Q: What does B3LYP give for monoclinic Pb<sub>3</sub>Bi(PO<sub>4</sub>)<sub>3</sub> [No. 9]?
A: The ΔE<sub>f</sub> is -2.0 eV/atom.

Task: estimate the r²SCAN result for orthorhombic Ba<sub>2</sub>YGaTe<sub>5</sub> [No. 36].
Answer: V/N 37 Å3/atom
In the lab, Ba2YGaTe5 (Cmc21) shows a volume of 34.73 Å³/atom (153 K, diffraction).